First-principles data

As measured, unstrained CuNiSb2 (P-3m1) has a volume of 18.26 Å³/atom (diffraction). Within SCAN+rVV10, CuNiSb2 [P-3m1] (+1% biaxial strain in the (11-20) plane) is found to have a volume of 18.0 Å³ per atom.

Within LDA, MoNbTiZn [P4mm] (-3% uniaxial strain along [001]) is found to have a volume of 15.0 Å³ per atom.

Within r2SCAN+rVV10, Rb2CrF4 [I4/mmm] is found to have a volume of 17.2 Å³ per atom.

C2InNb4Zn [P-6m2] was studied in MACE-MPA-0 (machine-learned potential), where its volume equals 15.6 Å³ per atom.

Within MACE-MPA-0 (machine-learned potential), Na2TiCrTe4 [P2/m] is found to have a volume of 27.2 Å³ per atom.

Within PET-MAD-S 1.6+D3(BJ) (machine-learned potential), BrClI2MgNa2 [Immm] is found to have a volume of 29.8 Å³ per atom.

Ag2CuPd [I4/mmm] was studied in HSE06, where its volume equals 15.6 Å³ per atom.

Within PET-OMAD-S (machine-learned potential), S3TeZn4 [R3m] (-1.5% uniaxial strain along [0001]) is found to have a volume of 21.1 Å³ per atom.

GaAl2BN4 [I-42m] (-1% biaxial strain in the (001) plane) was studied in r2SCAN, where its volume equals 9.3 Å³ per atom.

Within r2SCAN+D3(BJ), Sr4MgZnAl2In4 [P1] is found to have a volume of 27.3 Å³ per atom.

In2SSe2 [Cm] was studied in r2SCAN+rVV10, where its volume equals 26.1 Å³ per atom.

At2HLa [P6_3/mmc] was studied in PET-MAD-S 1.6+D3(BJ) (machine-learned potential), where its volume equals 32.3 Å³ per atom.

Within r2SCAN+SOC, Ga4HfMo2Ti5 [C2/m] is found to have a volume of 16.1 Å³ per atom.

As measured, CuGaSe2 (I-42d) has a volume of 21.76 Å³/atom (293 K, diffraction). Within PET-OMat-S (machine-learned potential), CuGaSe2 (copper gallium diselenide) [P3m1] is found to have a volume of 22.9 Å³ per atom.

Within HSE06, BaGaGeZn2 [I4mm] is found to have a volume of 22.0 Å³ per atom.

Within r2SCAN, ScW [P4/nmm] is found to have a volume of 19.8 Å³ per atom.

Au2CoCuSn2 [Immm] (-1.5% uniaxial strain along [100]) was studied in PBEsol (remark: not the ground state), where its volume equals 17.1 Å³ per atom.

Within PBEsol, MoNi2 [C2/c] is found to have a volume of 11.9 Å³ per atom.

O6SiSnZn2 [R3] was studied in SevenNet-0+D3(BJ) (machine-learned potential), where its volume equals 10.4 Å³ per atom.

When BP (F-43m) is measured, the volume is 11.68 Å³/atom (diffraction). Within LDA, BP (boron phosphide) [P6_3/mmc] is found to have a volume of 17.2 Å³ per atom.

AsCrF6 [R-3] was studied in HSE06, where its volume equals 14.2 Å³ per atom.

BeHg4S3Te2 [R3m] was studied in r2SCAN, where its volume equals 27.3 Å³ per atom.

NiSn2 [Pnnm] was studied in HISS+SOC (remark: doubtful: it relaxed to a cell whose proportions differ from the given one's by over 8%), where its volume equals 20.1 Å³ per atom.

In experiments on PVZr (Pnma), the volume is 15.39 Å³/atom (diffraction). PVZr [I4/mmm] was studied in r2SCAN, where its volume equals 15.4 Å³ per atom.